DFT results

formula	symmetry	case	functional	remark	result	measured
Sn3SSe5	-	neutral Se vacancy (site 2 of 5) in a sheet, 27-atom cell, from the pure elements	PBE+D3(BJ)	doubtful: it includes the strain energy of another functional's geometry	formation enthalpy 1.42 eV	-
CSi$_3$	P3m1	V$_\text{Si}$[0] defect (next to 3 C), periodic cell with 36 atoms	AM05	-	DOS near E$_F$ (about ±0.4 eV) 0.147 states/eV per atom	-
WNbS$_3$Te	P3m1	Fe$_\text{Nb}$ defect, on 1 of 4 sublattice sites	r2SCAN+rVV10	doubtful: it includes the strain energy of another functional's geometry	energy of substitution 1.33 eV	-
hafnia (100) surface	P4$_2$/nmc	3.6 Å thick layer	DFT-PBE	-	E$_{vac}$ − E$_{CBM}$ 2.30 eV	HfO2 (phase not stated): electron affinity = 2.5 eV
MoReSe$_4$	Cm	isolated sheet, 2 ML	rev-vdW-DF2	-	⟨d$_{NN}$⟩ 2.522 angstrom; out-of-plane distance between the outermost atoms 10.15 angstrom; avg. interlayer spacing 6.567 angstrom	-
Ge$_3$Si$_3$N$_8$	Pm	-	PBEsol+D3	-	formation energy from the elements -0.83 eV atom⁻¹	-
Hg$_4$S$_2$SeTe (010) surface	Cm	4.3 Å thick layer	DFT-PBEsol	-	surface energy 0.13 J/m2	-
TiNb$_2$CN$_2$ (010) surface	Imm2	8.7 Å thick layer	DFT-PBE	doubtful: it includes the strain energy of another functional's geometry	surface energy 1.35 J/m2	-
ZrTi$_3$O$_8$	Cmmm	-	r2SCAN0	-	calculated band gap 4.50 eV	-
AlN	Fm-3m	(001) surface, 22.2 Å film	PBE+D4	-	valence band maximum below the vacuum level 4.77 eV	AlN (P63mc): ionisation energy = 9.5 eV (air-exposed epitaxial film, unchanged after sputter and anneal, synchrotron ARUPS)
TaW2	Fmmm	-	EAM (force field)	-	mean atomic volume 16.4 Å^3/atom	-
stannite-type CZTSe	-	-	DFT-PBEsol	-	lattice parameter a 5.672 angstrom; lattice parameter c 11.30 angstrom	a = 5.681, c = 11.34 Å (stannite, 300 K)
Hf$_{10}$CuSn$_7$	P$\bar{3}$1m	Sn$_\text{Hf}$[0] defect (14-fold site), 36-atom supercell, elemental reference states	DFT-PBE	-	formation enthalpy 1.29 eV	-
Cs$_2$SiAs$_2$	Ibam	As$_\text{Si}$[0] defect, periodic cell with 30 atoms	DFT-PBEsol	-	avg. 1NN radial relaxation around the defect (+ outward, − inward) 0.132 angstrom; largest displacement magnitude among host-lattice atoms 0.160 angstrom	-
calcium stannate (0001) surface	R$\bar{3}$	10.2 Å thick layer	DFT-PBEsol	-	valence band maximum below the vacuum level 4.41 eV	CaSnO3 (Pnma): ionisation energy = 8.207 eV (film, 17 nm, in situ UPS)
Na$_2$TaNbO$_6$	C2	Hg$_\text{Na}$ defect (site 2 of 2), with 25% mercury	DFT (LDA)	-	total spin moment per cell 0.989 μ_B; highest spin moment of any atom 0.436 μ_B	-
TaWC$_2$	P$\bar{6}$m2	-	DFT-r2SCAN	-	lattice parameter a 2.976 angstrom; lattice parameter c 5.717 angstrom; density 14.72 g/cc; ⟨d$_{NN}$⟩ 2.218 angstrom; mean interatomic distance between tungsten and its 6 nearest neighbouring atoms 2.200 angstrom	-
Sn$_2$GeSi$_3$N$_8$	Pm	V$_\text{N}$[0] defect (site 8 of 8), 28-atom supercell, elemental reference states	DFT-PBE	-	formation enthalpy 4.64 eV	-
CuAu-ordered Ga$_2$PAs	-	-	GFN1-xTB (tight binding)	-	elastic stiffness constant C$_{44}$ 41.31 GPa; ν$_H$ 0.274; longitudinal sound velocity v$_l$ (polycrystalline) 4.947 km/s; aggregate shear-wave velocity V$_S$ 2.762 km/s; Debye temperature from elastic wave velocities 321.1 K	-
GaAlPSb	P3m1	P$_\text{Ga}$[0] defect, periodic cell with 36 atoms	DFT-PBEsol	-	calculated gap between the highest occupied and lowest unoccupied levels 0.000 eV	-
Sn$_3$GeSi$_2$N$_8$	Pm	-	DFT-PBEsol	-	formation energy from the elements -0.15 eV atom⁻¹	-
SnGe$_2$SiO$_8$	Pm	-	DFT-r2SCAN	-	bulk elastic modulus 254 GPa	-
SnSi$_9$	Cm	Sn$_\text{Si}$[0] defect (site 6 of 9), supercell size: 30 atoms, chemical potential limit: Si-rich	DFT-PBE	-	formation enthalpy -0.31 eV	-
WTaSeTe3	P3m1	In substituting for W, 1 in 4	DFT (LDA)	doubtful: it includes the strain energy of another functional's geometry	energy of substitution 2.11 eV	-
YSc$_2$InN$_4$	P4/mmm	C$_\text{N}$ defect (next to 2 In and 4 Sc), on 1 of 16 sublattice sites	DFT-PBEsol	doubtful	total spin moment per cell 0.136 μ_B; highest spin moment of any atom 0.030 μ_B	-
CoNiSi$_4$	R$\bar{3}$m	V$_\text{Co}$[0] defect, periodic cell with 24 atoms	DFT (LDA)	-	DOS near E$_F$ (about ±0.4 eV) 0.273 states/eV per atom	-
ZrGa2-type TiAl$_2$	-	Ta$_\text{Ti}$ defect, on 1 of 12 sublattice sites	DFT-PBEsol	-	DOS near E$_F$ (about ±0.4 eV) 0.483 states/eV per atom	-
C15 ZrW$_2$	-	-	PW91	-	DOS near E$_F$ (about ±0.4 eV) 0.498 states/eV per atom	-
LuCrO3	Pnma	(100) surface, 11.0 Å film	DFT-PBEsol	not the ground state	surface energy 1.67 J/m2	-
YPtZn	I4mm	-	DFT-PBEsol	-	calculated band gap 0.00 eV	-
H$_4$MnO$_2$BrCl	Cm	-	RPBE	-	magnetic moment 0.56 μB per atom	-
zinc telluride	F$\bar{4}$3m	-	DFT-PBEsol	doubtful	direction-averaged optical dielectric constant 9.129	electronic permittivity = 7.3 (optical dielectric constant)